Computed values

gadolinium nitride GdN (#225), (001) facet, t_film = 19.9 Å
functional: GGA-PBE
vacuum work function: 2.79 eV

zeta′-Au5Sn
functional: r²SCAN
unit cell dimension a: 5.132 angstrom
lattice constant c: 14.53 angstrom
expt.: a = 5.092, c = 14.333 Å (diffraction)

delta-WN(11-20) (#187), t_film = 10.0 Å
functional: GGA-PBEsol
surface formation energy: 2.04 J/m²

WGeSi (Cm), (010) surface, 6.9 Å film
functional: r²SCAN
vacuum work function: 4.36 eV

BiSbTe3 (#10)
functional: PET-MAD-S 1.6+D3(BJ) (machine-learned potential)
formation enthalpy: -0.22 eV per atom

ordered MoS0.25Se0.25Te1.5 (#6), 2D sheet, 2 layers thick
functional: PBE+D3(BJ)
mean NN distance: 2.622 angstrom
height difference Δz between the highest and lowest atoms: 23.45 angstrom
average layer spacing d_avg: 13.11 angstrom

rhombohedral BiI3, 2D sheet, 1L nanosheet
functional: LDA
E_vac − E_CBM: 4.25 eV

ordered Zr0.5Ti0.5N (#12), Hf incorporated on the Zr sublattice (HfZr) (site 2 of 2), 11.1% Hf-doped
functional: GGA-PBEsol
near-Fermi-level density of states (DOS, window half-width ≈ 0.4 eV): 0.409 states/eV per atom

copper gallium iodide CuGaI4 (#82), Sn incorporated on the Ga sublattice (SnGa), 1 of 5 replaced
functional: GGA-PBEsol
remark: doubtful: it includes the strain energy of another functional's geometry
energy of substitution: 1.14 eV

lithium hydride LiH (#166), Zn incorporated on the Li sublattice (ZnLi), -2.4% biaxial strain in the (111) plane, 1/16 doping
functional: GGA-PBEsol
theoretical largest E_g near the Fermi energy: 2.407 eV
theoretical occupied-unoccupied gap: 0.000 eV

FeTeS(100) (#31), t_film = 5.4 Å
functional: revTPSS
remark: doubtful
vacuum work function: 4.76 eV

Zr2CSe (R-3m), neutral Se-on-C antisite, 28-atom cell
functional: GGA-PBEsol
near-Fermi-level density of states (DOS, window half-width ≈ 0.4 eV): 0.418 states/eV per atom

barium lanthanum copper oxide Ba2LaCu3O6 (#123), Sr incorporated on the Ba sublattice (SrBa), 1 of 4 replaced
functional: GGA-PBE
remark: doubtful
near-Fermi-level density of states (DOS, window half-width ≈ 0.4 eV): 0.246 states/eV per atom

La4Sn2Pb intermetallic (#122)
functional: MACE-MPA-0 (machine-learned potential)
bulk modulus K: 36 GPa

ordered Na0.75Li0.25H (#221)
functional: vdW-DF-cx
remark: doubtful: the cell and its end members may not have kept one structure
alloy formation enthalpy from the Fm-3m parent compounds NaH and LiH: 40.35 meV atom⁻¹

ZrTiSe2Te2 (Pm)
functional: optB86b-vdW
near-Fermi-level density of states (DOS, window half-width ≈ 0.2 eV): 0.318 states/eV per atom

ordered Ge0.75Si0.25(10-10) (#186), 7.0 Å thick hydrogen-passivated film
functional: r²SCAN
ionization potential (IP): 4.75 eV

ScAu2 intermetallic (#139), (100) facet, t_film = 3.5 Å
functional: GGA-PBE
vacuum work function: 4.05 eV

Ge3N4 (P31c), neutral N vacancy (site 2 of 4), 28-atom cell, Ge-rich
functional: GGA-PBEsol
remark: doubtful: it includes the strain energy of another functional's geometry
formation energy E_f: 2.48 eV

PtSeTe (P3m1), Br substituting for Se, 1 in 9
functional: rev-vdW-DF2
remark: doubtful: it includes the strain energy of another functional's geometry
energy of substitution: 0.14 eV

ordered Zn3Mo0.5W0.5N4 (#6)
functional: GLLB-SC
hole eff. mass (directional harmonic avg.): 1.276 m_0

BaSeS (Cc), (010) surface, 7.4 Å film
functional: GGA-PBE
surface formation energy: 0.54 J/m²

ordered HgS0.2Te0.8 (#160), Cl incorporated on the Te sublattice (ClTe) (site 3 of 4), 25% Cl-doped
functional: TPSS
near-Fermi-level density of states (DOS, window half-width ≈ 0.4 eV): 0.245 states/eV per atom

ordered Sb2S1.5Te1.5(010) (#12), t_film = 8.2 Å
functional: HSE06+D3(BJ)
ionization potential (IP): 5.58 eV

2H-SnS2 (P-3m1), sheet, 4 layers
functional: PBE+D3(BJ)
energy of cleavage: 0.33 J/m²

zinc indium telluride ZnIn2Te4 (#121)
functional: PET-OMat-S (machine-learned potential)
average volume per atom: 35.4 Å³ per atom

MgBC(11-20) (#187), t_film = 4.3 Å
functional: GGA-PBEsol
near-Fermi-level density of states (DOS, window half-width ≈ 0.2 eV): 0.169 states/eV per atom

ordered Sr2.5Ca0.5Sn0.5Ge0.5O (#38)
functional: SevenNet-0 (machine-learned potential)
bulk modulus K: 44 GPa

Ni4As3Se5 (#146), neutral As-on-Ni antisite (AsNi) (next to 3 As and 3 Se), 24-atom supercell, elemental reference states
functional: WC
remark: doubtful: it includes the strain energy of another functional's geometry
formation energy E_f: 1.90 eV

sodium silver gold fluoride NaAgAu2F8 (#97)
functional: GGA-PBEsol
remark: doubtful
hole eff. mass (directional harmonic avg.): 6.083 m_0

Sb3GaSeS3Te2, 2D sheet
functional: LDA
remark: doubtful
ionization potential (IP): 5.11 eV

TiSiN2O (#9)
functional: GGA-PBEsol
static relative permittivity: 9.0